| formula | symmetry | case | experimental value | functional | remark | calculated electronic band gap [eV] |
|---|---|---|---|---|---|---|
| hexagonal MoIr | P$\bar{6}$m2 | - | MoIr (Pmma): band gap 0 eV (a metal, no gap) | WC | - | 0.0 |
| Td-tantalum iridium telluride | - | under biaxial strain of +2% in the (001) plane | - | PBE+D3(BJ) | - | 0.0 |
| Ge2SeTe | - | sheet, +3% biaxial strain in its plane | - | rev-vdW-DF2 | - | 0.9 |
| rhombohedral ZnBi$_{2}$TiO$_{6}$ | R3 | - | - | r2SCAN meta-GGA | - | 3.0 |
| tetragonal ordered Mg$_{0.5}$Cd$_{0.5}$S | P4/mmm | - | - | DFT (PBEsol) | doubtful: the gap is so narrow that the bands may be crossed or inverted | 0.1 |
| Sr2Bi2Te5 | P-3m1 | - | - | rVV10 | - | 0.0 |
| tetragonal CuGeO$_{2}$ | P4/nmm | - | - | r2SCAN+rVV10 | - | 0.0 |
| GaSb | I-4m2 | at 0.5 GPa | GaSb (zincblende, F-43m) at ambient pressure: band gap 0.67 eV (300 K) | r2SCAN meta-GGA | - | 0.0 |
| monoclinic Ti$_{3}$Mo$_{3}$C$_{5}$ | Cm | - | - | rSCAN | - | 0.0 |
| trigonal ordered Ge$_{0.25}$Si$_{0.75}$O$_{2}$ | P3m1 | - | - | RPBE | - | 4.7 |
| hexagonal carbon dioxide | P6$_{3}$/mmc | - | - | DFT-LDA | - | 4.8 |
| rock-salt calcium oxide | - | at 12 GPa | CaO (Fm-3m) at ambient pressure: band gap 7.0 eV | PW91 | - | 3.7 |
| ScMn2Sb2 | P-3m1 | +1.2% biaxial strain in the (0001) plane | - | PW91 | - | 0.0 |
| orthorhombic ordered Si$_{1.5}$Ge$_{0.5}$Ga | F222 | - | - | r2SCAN meta-GGA | - | 0.0 |
| CuMnV2Te7 | C2 | - | - | DFT (PBE) | - | 0.0 |
| CdZnTe2 | R3m | +2% uniaxial strain along [11-20] | - | HSE06 hybrid DFT | - | 1.4 |
| AgInW2O8 | P2/c | -2.4% biaxial strain in the (001) plane, other dimensions held | AgInW2O8 (P2/c): band gap 3.12 eV (nanostructure, UV-vis diffuse reflectance) | PBE0@PBE | - | 4.4 |
| tetragonal Ca$_{2}$SnTiO$_{6}$ | P4/mmm | - | - | DFT (PBEsol) | - | 1.8 |
| orthorhombic Al$_{4}$PSb$_{2}$As | Pmm2 | at 2 GPa | - | B3LYP | - | 1.9 |
| rock-salt germanium telluride | - | - | GeTe (R3m): optical gap 0.8 eV (crystalline, approximate absorption edge, probably Burstein-shifted above the true gap) | r2SCAN+rVV10 | - | 0.1 |
| WMoSeTe3 | P3m1 | -2% biaxial strain in the (0001) plane | - | revPBE | - | 0.6 |
| Ta2NbCo9 | P-3m1 | +2% biaxial strain in the (10-10) plane, other dimensions held | - | DFT (PBE) | - | 0.0 |
| rhombohedral SnTi$_{5}$N$_{8}$ | R$\bar{3}$m | - | - | DFT (PBEsol) | - | 0.7 |
| trigonal MgCdZnO$_{3}$ | P$\bar{3}$m1 | +2% biaxial (11$\bar{2}$0) strain at constant perpendicular cell length | - | HSE06 hybrid DFT | - | 2.3 |
| orthorhombic Hf$_{3}$Zr$_{4}$Pb | Pmm2 | - | - | DFT (PBE) | - | 0.0 |
| cubic SrPbCrNbO$_{6}$ | F$\bar{4}$3m | - | - | r2SCANh | - | 2.9 |
| WMo7N8 | Cm | at 9 GPa | - | revPBE | - | 0.0 |
| CsSbP2O8 | P-3 | +1.6% uniaxial strain along [0001] | - | HSE06@PBE | - | 5.1 |
| trigonal NiCo$_{2}$Si$_{6}$ | P$\bar{3}$m1 | - | - | DFT-LDA | - | 0.0 |
| monoclinic W$_{2}$CO | Cc | at 6 GPa | - | r2SCAN meta-GGA | - | 0.0 |
| orthorhombic lutetium niobate | Pmc2$_{1}$ | - | - | HSE06@PBE | - | 5.1 |
| orthorhombic HfWO$_{5}$ | Pmm2 | under biaxial strain of +2% in the (001) plane | - | DFT (PBE) | - | 0.3 |